According to r2SCAN, MoOSe (P2$_1$3, #198) has a volume of 14.7 Å³ per atom.
At the MACE-MPA-0 (machine-learned potential) level, CsCl-type RuAl (biaxial ε$_∥$ = +1%, (001) plane) shows a volume of 13.8 Å³ per atom. In the lab, unstrained RuAl (Pm-3m) shows a volume of 13.39 Å³/atom (diffraction).
At the rev-vdW-DF2 level, ReO3-type WO$_3$ shows a volume of 14.0 Å³ per atom. In the lab, WO3 (P21/c) shows a volume of 13.24 Å³/atom (diffraction).
According to PBE, GeGa$_2$Te$_4$ (I$\bar{4}$m2, #119) has a volume of 28.6 Å³ per atom.
According to PET-OMAD-S (machine-learned potential), Mg2AsCl (R3m) (at 2 GPa) has a volume of 23.8 Å³ per atom.
According to r2SCAN+D3(BJ), bcc In has a volume of 25.7 Å³ per atom. Measurements on In (I4/mmm) find a volume of 26.14 Å³/atom (diffraction).
According to PBE, TaNbAsP (Imm2) (-0.5% biaxial strain in the (100) plane) has a volume of 16.7 Å³ per atom.
According to PBEsol, HfSi2N4 (R3m) (-1% biaxial strain in the (11-20) plane) has a volume of 10.0 Å³ per atom.
At the PBEsol level, Sc$_3$In$_2$N$_5$ (Immm, #71) shows a volume of 11.7 Å³ per atom.
At the rSCAN level, Nb$_5$MoN$_6$ (P$\bar{6}$m2, #187) shows a volume of 10.9 Å³ per atom.
According to rVV10, VMoCl$_6$ (P$\bar{3}$1m, #162) has a volume of 23.6 Å³ per atom.
According to r2SCAN, MgZnHf$_2$O$_6$ (R3, #146) (at a pressure of 6 GPa) (remark: doubtful) has a volume of 11.0 Å³ per atom.
At the r2SCAN level, LuS (F$\bar{4}$3m, #216) shows a volume of 26.0 Å³ per atom. As measured, LuS (Fm-3m) has a volume of 19.12 Å³/atom (diffraction).
At the LAK level, La2LuAlO6 (C2/m) shows a volume of 13.1 Å³ per atom.
At the r2SCAN level, Ge$_2$TiZrO$_6$ (P4/mmm, #123) shows a volume of 12.7 Å³ per atom.
At the PBE+D3(BJ) level, WMo$_3$S$_5$Se$_3$ (Cm, #8) (biaxial ε$_∥$ = +0.75%, (100) plane) shows a volume of 18.4 Å³ per atom.
At the MACE-MPA-0 (machine-learned potential) level, EuTiO2S (P4/mmm) shows a volume of 15.1 Å³ per atom.
According to MACE-MPA-0 (machine-learned potential), L10 MnPd (P4/mmm) (remark: not the ground state; doubtful: it relaxed to a cell whose proportions differ from the given one's by over 8%) has a volume of 15.2 Å³ per atom. As measured, MnPd (P4/mmm) has a volume of 14.84 Å³/atom (diffraction).
According to r2SCAN, rock-salt CsF (Fm$\bar{3}$m, #225) (at a pressure of 4 GPa) has a volume of 24.3 Å³ per atom. Measurements on CsF (Fm-3m) at ambient pressure find a volume of 27.11 Å³/atom (diffraction).
At the MACE-MPA-0+D3(BJ) (machine-learned potential) level, Sc2YAlO6 (R3) shows a volume of 11.3 Å³ per atom.
At the PET-OMat-S (machine-learned potential) level, Ir2Co3Si10 (R-3m) shows a volume of 14.0 Å³ per atom.
At the EAM (force field) level, bcc Fe shows a volume of 11.8 Å³ per atom. Experimentally, Fe (Im-3m) has a volume of 11.78 Å³/atom (diffraction).
According to MACE-MPA-0 (machine-learned potential), InLi3Se2 (Cmme) (at 1.5 GPa) has a volume of 24.1 Å³ per atom.
According to PET-MAD-S 1.6 (machine-learned potential), NaBeAs (P6$_3$/mmc, #194) (initial space group P63/mmc) has a volume of 18.7 Å³ per atom. Experimentally, it has a volume of 18.85 Å³/atom (diffraction).